Computed values

1. Al3PAs2 (Cc, no. 9), neutral vacant As site (site 1 of 2), supercell of 36 atoms: GGA-PBE (remark: doubtful: the moment doesn't fit the electron count, so bands are partly filled on this k-mesh) net spin moment of the cell 0.549 μB, largest spin moment on one atom 0.041 μB
2. scheelite-type YVO4(001), film thickness 11.1 Å: GGA-PBE theoretical band gap 2.62 eV; vs experiment: bulk YVO4 (zircon, I41/amd): band gap = 3.8 eV (single crystal, optical absorption and reflectance)
3. NaAg2Br2I (P3m1, no. 156), neutral Ag self-interstitial, 24-atom simulation cell, with respect to the elemental phases: GGA-PBEsol formation energy 1.74 eV
4. In2Ga2AlAs3P2 (Cm): SevenNet-l3i5 (machine-learned potential) volume 24.6 Å³/atom